First-principles data

1. CaGa (Pm-3m): r2SCAN, for the best-conducting or the mean polarisation lowest plasmon energy ħω_p (highest-conductivity or averaged polarization) 11.32 eV
2. NaCl-type InTe: PBE mean atomic volume 31 Å³/atom; vs observed: volume 29.22 Å³/atom (diffraction)